Simulation summary

Crystal  Space group  System  Method  Volume [Å³ per atom]  experiment
SnAlAsSe  P4/mmm, no. 123  -  PBEsol  22.0  -
ordered Sn0.125Si0.375Ge0.5  P-4m2, no. 115  under uniaxial strain of -0.8% in the [001] direction  PBE  23.6  -
Mg2GeSiO6  R3, no. 146  (0001) in-plane biaxial strain of -1%  SevenNet-0 (machine-learned potential)  9.4  -
InGaAl2N4  I-4, no. 82  under uniaxial strain of -1.2% in the [100] direction  r2SCAN+D3(BJ)-ATM  11.7  -
rutile VO2  -  under uniaxial strain of +2% in the [100] direction  PBEsol  9.7  unstrained VO2 (P42/mnm): volume 9.77 Å³/atom (diffraction)
CoNiGeSi  P21, no. 4  (001) in-plane biaxial strain of -1%  PBEsol  11.4  -
La2IrSn4  Amm2, no. 38  (010) in-plane biaxial strain of +2%  SevenNet-0 (machine-learned potential)  27.7  -
CuAlAsCl  R3m, no. 160  (0001) in-plane biaxial strain of -1.2%  vdW-DF-cx  21.6  -
NiCu3  Pmmm  -2.4% biaxial strain in the (001) plane  PBE  11.4  -
WMoSi4  P2  +4.5% uniaxial strain along [100]  PET-OMat-S+D3(BJ) (machine-learned potential)  13.5  -
Cu4PdNiSn2  Pmm2, no. 25  (001) in-plane biaxial strain of -3%  MACE-MPA-0 (machine-learned potential)  14.1  -
LiPt  P213, no. 198  -  PBEsol  13.0  LiPt (P-6m2): volume 13.62 Å³/atom (diffraction)
YAl3Sb4  Pmm2  -  r2SCAN  30.6  -
CdZn5O6  Cm, no. 8  (100) in-plane biaxial strain of +1.2%  LDA  12.2  -
Mg3Zn5O8  P3m1  +1% uniaxial strain along [1-100]  PBE  12.4  -
ordered Cs0.5Li0.5Se  P63/mmc, no. 194  -  PBEsol  30.6  -
BaSrHf2O6  P4/mmm, no. 123  -  PET-MAD-S 1.6+D3(BJ) (machine-learned potential)  14.1  -
γ-Ca2SiO4  Pnma  -  r2SCAN  13.8  volume 13.72 Å³/atom (diffraction)
low quartz (SiO2)  -  -  PET-MAD-S 1.6 (machine-learned potential)  12.6  volume 12.58 Å³/atom (298 K, diffraction)
zinc-blende HgSe  F-43m, no. 216  -  PBEsol+D3(BJ)-ATM  28.0  volume 28.15 Å³/atom (diffraction)
CsGeClI2  Pmmm  -  PET-OMat-S (machine-learned potential)  39.3  -
Hf3ZrC2N2  P4mm  -  MACE-MPA-0 (machine-learned potential)  12.2  -
NaZnHCl2  Pmmm  -  PBE  17.6  -
In2O3  P-3m1, no. 164  -  SevenNet-0 (machine-learned potential)  13.2  In2O3 (R-3c): volume 12.61 Å³/atom (diffraction)
Ti3CrCN3  Cm, no. 8  under uniaxial strain of -3% in the [001] direction  PBEsol  9.0  -
VTaGe2Si2  C2  -  SevenNet-0 (machine-learned potential)  14.9  -
ordered In0.5Ga0.5Te  I222, no. 23  (010) in-plane biaxial strain of +2%  PBEsol  29.1  -
LiNbSe3  R-3c, no. 167  -  MACE-MPA-0 (machine-learned potential)  23.3  -
ordered GaTe0.5Se0.5  R3m, no. 160  under 2 GPa pressure  SevenNet-0+D3(BJ) (machine-learned potential)  25.5  -
GaB2As3  P3m1  -  LDA  16.3  -
ZnTlGaO4  R3m, no. 160  -  PET-MAD-S 1.6 (machine-learned potential)  12.2  -
ZnSnS2  P4mm, no. 99  -  LDA  21.0  -